DFT results

CdMgSSe (P3m1) | PBE | mean atomic volume: 26.5 Å3/atom
Ba2TiNbO6 (P4/mmm) | LDA | mean atomic volume: 12.8 Å3/atom
Mg2Sc2AlGaO8 (Pm), +0.8% uniaxial strain along [100] | LDA | mean atomic volume: 10.7 Å3/atom
Ni4In3Si3 (Pm) | LDA | mean atomic volume: 14.5 Å3/atom
LiNbSO (Pmm2) | MACE-MPA-0 (machine-learned potential) | mean atomic volume: 16.0 Å3/atom
AgCuAl2 (P-6m2), under biaxial strain of +2% in the (10-10) plane | EAM (force field) | mean atomic volume: 15.9 Å3/atom
GaAlAs2 (P3m1), at 0.5 GPa | PET-OMat-S (machine-learned potential) | mean atomic volume: 23.5 Å3/atom
Heusler LuAu2In, under biaxial strain of +1.5% in the (001) plane | r2SCAN | mean atomic volume: 20.4 Å3/atom; vs lab value: unstrained LuAu2In (Fm-3m): volume 19.84 Å³/atom (diffraction)
MnSe (manganese selenide) (R-3m), under biaxial strain of +1.5% in the (0001) plane | PET-OMat-S (machine-learned potential) | mean atomic volume: 20.3 Å3/atom; vs lab value: unstrained MnSe (P63mc): volume 24.70 Å³/atom (diffraction)
Li2ZrWO6 (R3) | MACE-MPA-0 (machine-learned potential) | mean atomic volume: 11.3 Å3/atom
In3SbP2 (I-4m2), -1% biaxial strain in the (110) plane | r2SCAN | mean atomic volume: 28.4 Å3/atom
TiGe2O6 (C2), -3% [001] uniaxial strain | rigid-ion Morse (force field) | mean atomic volume: 17.0 Å3/atom
TaCr2 (P63/mmc), +2.4% biaxial strain in the (11-20) plane | PBE | mean atomic volume: 14.2 Å3/atom; vs lab value: unstrained TaCr2 (P63/mmc): volume 14.11 Å³/atom (diffraction)
Cs3Tl2Cl5 (P4/mmm) | LDA | mean atomic volume: 28.9 Å3/atom
Sn3SeTe2 (P-3m1) | PET-OMAD-S (machine-learned potential) | mean atomic volume: 29.3 Å3/atom
ZrSSe (R3m) | optB88-vdW | mean atomic volume: 24.2 Å3/atom